DFT results

Calculations on Ba2Ge (space group Fm-3m, No. 225) (temperature: 300) with r²SCAN yield a κL along the highest-κ direction at 300 K (r2SCAN, BTE) of 2.24 W/m·K, an average LTC at 300 K excluding isotope scattering, from r2SCAN Boltzmann transport calculations of 2.25 W/m·K, a Γ_4ph/Γ_total of heat-carrying phonons at 300 K (r2SCAN, BTE) of 9.9 %, a mean free path above which phonons carry half of the heat at 300 K (Boltzmann transport, r²SCAN) of 32.7 nm, an a-axis lattice thermal conductivity at 300 K (r2SCAN, phonon BTE) of 2.24 W/m·K and a b-axis lattice thermal conductivity at 300 K from the Boltzmann transport equation with r2SCAN of 2.24 W/m·K.
With r2SCAN+rVV10, we obtain for HgS (mercury sulfide) (space group C2/c, No. 15) (temperature: 300) a κL along the highest-κ direction at 300 K (r2SCAN, BTE) of 1.54 W/m·K, an average LTC at 300 K excluding isotope scattering, from r2SCAN Boltzmann transport calculations of 1.11 W/m·K, a Γ_4ph/Γ_total of heat-carrying phonons at 300 K (r2SCAN, BTE) of 21.6 %, a mean free path above which phonons carry half of the heat at 300 K (Boltzmann transport, r²SCAN) of 10.7 nm, an a-axis lattice thermal conductivity at 300 K (r2SCAN, phonon BTE) of 1.15 W/m·K and a b-axis lattice thermal conductivity at 300 K from the Boltzmann transport equation with r2SCAN of 0.80 W/m·K.
Calculations on ZnSi3ON4 (space group Cc, No. 9) (temperature: 300, grain: 20) with r²SCAN yield a κL along the highest-κ direction at 300 K (r2SCAN, BTE) of 23.62 W/m·K, an average LTC at 300 K excluding isotope scattering, from r2SCAN Boltzmann transport calculations of 19.73 W/m·K, a Γ_4ph/Γ_total of heat-carrying phonons at 300 K (r2SCAN, BTE) of 11.8 %, a mean free path above which phonons carry half of the heat at 300 K (Boltzmann transport, r²SCAN) of 105.8 nm, an a-axis lattice thermal conductivity at 300 K (r2SCAN, phonon BTE) of 18.19 W/m·K and a b-axis lattice thermal conductivity at 300 K from the Boltzmann transport equation with r2SCAN of 16.14 W/m·K.
With r2SCAN+rVV10, we obtain for CuCdSi3Sb5 (space group P1, No. 1) (temperature: 300) a κL along the highest-κ direction at 300 K (r2SCAN, BTE) of 8.63 W/m·K, an average LTC at 300 K excluding isotope scattering, from r2SCAN Boltzmann transport calculations of 8.33 W/m·K, a Γ_4ph/Γ_total of heat-carrying phonons at 300 K (r2SCAN, BTE) of 11.5 %, a mean free path above which phonons carry half of the heat at 300 K (Boltzmann transport, r²SCAN) of 266.8 nm, an a-axis lattice thermal conductivity at 300 K (r2SCAN, phonon BTE) of 8.51 W/m·K and a b-axis lattice thermal conductivity at 300 K from the Boltzmann transport equation with r2SCAN of 8.05 W/m·K.
With r²SCAN, we obtain for cubic potassium tantalate (temperature: 300) a κL along the highest-κ direction at 300 K (r2SCAN, BTE) of 10.51 W/m·K, an average LTC at 300 K excluding isotope scattering, from r2SCAN Boltzmann transport calculations of 10.56 W/m·K, a Γ_4ph/Γ_total of heat-carrying phonons at 300 K (r2SCAN, BTE) of 24.3 %, a mean free path above which phonons carry half of the heat at 300 K (Boltzmann transport, r²SCAN) of 6.8 nm, an a-axis lattice thermal conductivity at 300 K (r2SCAN, phonon BTE) of 10.51 W/m·K and a b-axis lattice thermal conductivity at 300 K from the Boltzmann transport equation with r2SCAN of 10.51 W/m·K. Experiment gives it a thermal conductivity of 13.1 W/(m K) (300 K).
Calculations on MgZnO2 (space group I4_1/amd, No. 141) with r²SCAN yield a κL along the highest-κ direction at 300 K (r2SCAN, BTE) of 14.98 W/m·K.
With r²SCAN, we obtain for Lu4Zr3O12 (space group P-1, No. 2) a κL along the highest-κ direction at 300 K (r2SCAN, BTE) of 5.63 W/m·K.
Calculations on Cs2PbGe (space group I-42d, No. 122) with r²SCAN yield a κL along the highest-κ direction at 300 K (r2SCAN, BTE) of 0.20 W/m·K.
With r²SCAN, we obtain for HoS2 (space group P-1, No. 2) (temperature: 300) a κL along the highest-κ direction at 300 K (r2SCAN, BTE) of 4.27 W/m·K, an average LTC at 300 K excluding isotope scattering, from r2SCAN Boltzmann transport calculations of 3.54 W/m·K, a Γ_4ph/Γ_total of heat-carrying phonons at 300 K (r2SCAN, BTE) of 10.9 %, a mean free path above which phonons carry half of the heat at 300 K (Boltzmann transport, r²SCAN) of 35.0 nm, an a-axis lattice thermal conductivity at 300 K (r2SCAN, phonon BTE) of 3.76 W/m·K and a b-axis lattice thermal conductivity at 300 K from the Boltzmann transport equation with r2SCAN of 4.12 W/m·K.
Calculations on K2NaTlZn6O8 (space group P2_1, No. 4) (temperature: 300) with r²SCAN yield a κL along the highest-κ direction at 300 K (r2SCAN, BTE) of 1.38 W/m·K, an average LTC at 300 K excluding isotope scattering, from r2SCAN Boltzmann transport calculations of 1.11 W/m·K, a Γ_4ph/Γ_total of heat-carrying phonons at 300 K (r2SCAN, BTE) of 12.1 %, a mean free path above which phonons carry half of the heat at 300 K (Boltzmann transport, r²SCAN) of 7.9 nm, an a-axis lattice thermal conductivity at 300 K (r2SCAN, phonon BTE) of 0.85 W/m·K and a b-axis lattice thermal conductivity at 300 K from the Boltzmann transport equation with r2SCAN of 1.12 W/m·K.
Calculations on zinc-blende GeSi (temperature: 300) with r²SCAN yield a κL along the highest-κ direction at 300 K (r2SCAN, BTE) of 136.61 W/m·K, an average LTC at 300 K excluding isotope scattering, from r2SCAN Boltzmann transport calculations of 206.00 W/m·K, a Γ_4ph/Γ_total of heat-carrying phonons at 300 K (r2SCAN, BTE) of 11.8 %, a mean free path above which phonons carry half of the heat at 300 K (Boltzmann transport, r²SCAN) of 891.1 nm, an a-axis lattice thermal conductivity at 300 K (r2SCAN, phonon BTE) of 136.61 W/m·K and a b-axis lattice thermal conductivity at 300 K from the Boltzmann transport equation with r2SCAN of 136.61 W/m·K.
With r²SCAN, we obtain for Al2Si2O7 (space group Pmn21) a κL along the highest-κ direction at 300 K (r2SCAN, BTE) of 6.26 W/m·K.